| Compound | Symmetry | Case | Theory | Remark | Result | measured |
|---|---|---|---|---|---|---|
| Cd4SeTe3 | #6 | (001) biaxial strain, ε = -1% | TPSSh | - | theoretical energy gap 1.25 eV | - |
| In2Al2N3As | #35 | at a pressure of 3 GPa | HSE12 | - | volume 14.9 Å^3/atom | - |
| Mn4Fe2GeSi | #115 | at a pressure of 8 GPa | AM05 | doubtful | net magnetic moment μ 0.51 μB/atom | - |
| Cu2InGaS4 | #82 | - | PBEsol | - | theoretical minimum vertical band gap 0.403 eV | - |
| AlB5N6 | #156 | at a pressure of 10 GPa | DD-RSH-CAM | - | theoretical minimum vertical band gap 7.191 eV | - |
| La2P | #58 | - | BLYP | - | heat of formation -1.01 eV per atom | - |
| Ni2Ga2Al | #164 | +1% biaxial strain in (0001), no Poisson relaxation | TPSS | - | electronic density of states near the Fermi level (within about 0.2 eV) 0.283 states/eV per atom | - |
| Na2LiRhCl6 | R3 | - | r2SCAN | - | lowest optical-branch frequency at the BZ center (negative for an imaginary mode) 67.21 cm-1; direction-averaged optical dielectric constant 2.946; orientationally averaged refractive index in the long-wavelength limit 1.716; birefringence (n_e − n_o) -0.118 | - |
| Ti3VAl2C2 | #156 | - | HSE06 | - | theoretical energy gap 0.00 eV | - |
| InGaBP3 | #186 | (0001) biaxial strain, ε = -3% | GAM | - | volume 18.3 Å^3/atom | - |
| Ba2P2O7 | #12 | - | AM05 | - | heat of formation -2.74 eV per atom | - |
| SnGeSb2S5 | #160 | - | optB88-vdW | - | heat of formation -0.46 eV per atom | - |
| cubic BaSi2 | - | (001) biaxial strain, ε = +2.4% | vdW-DF-C09 | - | ΔE vs. the undeformed cell 8.097 meV atom⁻¹; mean biaxial stress (tension positive) 2.100 GPa | - |
| InGaTe2 | #140 | - | PBEsol | - | volume 28.4 Å^3/atom | - |
| AgZnPO4 | #82 | - | MACE-MPA-0 (machine-learned potential) | - | lowest optical-branch frequency at the BZ center (negative for an imaginary mode) 56.16 cm-1 | - |
| TaMo | #227 | - | SCAN | doubtful: it includes the strain energy of another functional's geometry | heat of formation -0.10 eV per atom | - |
| HfSiO4 | #141 | (001) biaxial strain, ε = +3% | optB88-vdW | - | ΔE vs. the undeformed cell 22.02 meV atom⁻¹; mean biaxial stress (tension positive) 10.41 GPa | - |
| 3R-WS2 | R3m | - | GFN1-xTB (tight binding) | doubtful: it relaxed to a cell whose proportions differ from the given one's by over 8% | volume 16.9 Å^3/atom | volume = 17.74 Å³/atom (diffraction) |
| HfMoS3Te | #156 | at a pressure of 0.5 GPa | rVV10 | - | lowest optical-branch frequency at the BZ center (negative for an imaginary mode) 21.95 cm-1 | - |
| CaAuSb | P63mc | - | GAM | doubtful: this method may have relaxed the cell to another structure than the given one | incompressibility 41 GPa | - |
| hcp Mg | P63/mmc | -1.2% uniaxial strain along [11-20] | r2SCAN+D3(BJ) | - | electronic density of states near the Fermi level (within about 0.2 eV) 0.352 states/eV per atom; mean Fermi speed 9.273 10⁵ m/s; ħω_p (directional average) 7.359 eV; bulk resistivity × MFP, directional mean 10.55 10⁻¹⁶ Ω m²; ΔE vs. the undeformed cell 0.580 meV atom⁻¹; uniaxial stress (tension positive) -0.772 GPa | - |
| CoIr3Sb4Te4 | R3 | +2.4% biaxial strain in the (0001) plane, other dimensions held | r2SCAN | - | ΔE vs. the undeformed cell 21.50 meV atom⁻¹; mean biaxial stress (tension positive) 6.136 GPa | - |
| Zr2Te3SeCl4 | #8 | +1.5% [100]/[010] shear strain | PBEsol | doubtful: it relaxed to a cell whose proportions differ from the given one's by over 8% | ΔE vs. the undeformed cell 0.477 meV atom⁻¹; shearing stress (τ) 0.364 GPa | - |
| Ca2Pd2CoNiP4 | C222 | - | optB88-vdW | - | net magnetic moment μ 0.10 μB/atom | - |